First-principles data

trigonal Al2O8SbV (#156), SL with (m, n) = (1, 1) / AM05 (remark: doubtful: it includes the strain energy of another functional's geometry) / energy of formation -2.16 eV per atom
orthorhombic ClCsI2Sn (#47) / r2SCAN meta-GGA (remark: doubtful: it includes the strain energy of another functional's geometry) / energy of formation -1.30 eV per atom
CdMnO2 (P3m1) / HSE06 hybrid DFT (remark: not the ground state) / calculated band gap 0.00 eV
hexagonal BrPTi2 (#187) / revTPSS / density of states within about 0.4 eV of the Fermi level 0.410 states/eV per atom
Sb2SeTe2, free-standing 2D crystal / PBE+D3(BJ) / lattice constant a 4.159 Å / mean distance to the nearest neighbour 2.947 Å / height between the outermost atoms 7.286 Å
ScSbSe2Te, sheet, two layers, turned 180°, Te over Se / PBE+D3(BJ) / binding energy of the two layers 0.265 J/m²
face-centered cubic cobalt / MEAM (force field) / volume 11.1 Å³ per atom [measured: volume = 11.17 Å³/atom (diffraction)]
hexagonal CuS2Ta (#186) / MACE-MPA-0 (machine-learned potential) / volume 16.5 Å³ per atom
MnCrNi2As2 (Pm), 2 + 2 superlattice / PET-OMat-S (machine-learned potential) / bulk modulus 111 GPa
TaNbAsP (Pm), 2 + 2 superlattice / DFT (PBE) / density of states within about 0.4 eV of the Fermi level 0.243 states/eV per atom
BiSbSeTe2, free-standing 2D crystal, 2L, θ = 180°, Te atop Se / HSE03 (remark: doubtful) / electron affinity 4.39 eV
BiInSeTe2, sheet / SCAN (remark: doubtful: it includes the strain energy of another functional's geometry) / energy of formation -0.27 eV per atom